DFT results

LuSi₂NbO₈ (I-4m2, #119) / SevenNet-l3i5+D3(BJ) (machine-learned potential) / elastic constant C44: 87.55 GPa / Poisson's ratio (Hill average): 0.320 / longitudinal speed of sound in a polycrystal: 7.806 km/s / transverse speed of sound in a polycrystal: 4.020 km/s / elastic Debye temperature: 603.7 K
Bi₂Te₃ (R-3m, #166) / PBEsol+D3 / volume: 32.4 Å³/atom; vs experiment: volume 33.87 Å³/atom (diffraction)
KBiO2 (R-3m) / DFT (PBE) / bulk modulus: 67 GPa
hexagonal La₂O₃, (0001)-plane biaxial strain: +0.8% / DFT (PBEsol) / calculated band gap: 3.70 eV; vs experiment: unstrained La2O3 (P-3m1): band gap 6.0 eV
cubic K₂SiF₆ (Fm-3m, #225), (001)-plane biaxial strain: +1% / DFT (PBE) (remark: without LO-TO splitting) / top optical phonon: 697 cm-1; vs experiment: unstrained K2SiF6 (Fm-3m): highest zone-centre phonon 740 cm⁻¹ (powder, infrared absorption in Nujol mull)
SrAl₂HfO₆ (P4/mmm, #123) / r2SCAN+rVV10 / calculated smallest direct gap: 3.247 eV
Zr₂Pd₅Zn₅ (Cm, #8) / DFT (PBE) / calculated band gap: 0.00 eV
Re (P6₃/mmc, #194), +2% strain applied along the [0001] axis / DFT (PBE) / density of states within about 0.2 eV of the Fermi level: 0.714 states/eV per atom / mean Fermi velocity: 5.508 10⁵ m/s / energy relative to the unstrained cell: 10.01 meV/atom / uniaxial stress, positive in tension: 10.74 GPa
rock-salt CdS (Fm-3m, #225) / r2SCAN+rVV10 / energy relative to the wurtzite structure: 43.09 meV/atom
AuPd4In3 (P-6m2), on the lattice of AuAg4In3 / PBE+SOC (remark: doubtful) / density of states within about 0.2 eV of the Fermi level: 0.691 states/eV per atom
Ag₃AsSe₃ (R3c, #161), (0001) biaxial strain, ε∥ = +2.25%, ε⊥ = 0 / PBE0 / calculated smallest direct gap: 2.384 eV
SiC (P63/mmc), -1% uniaxial strain along [11-20] / CHGNet 0.3.0 (machine-learned potential) / lowest optical phonon at the zone centre (negative if imaginary): 313.4 cm⁻¹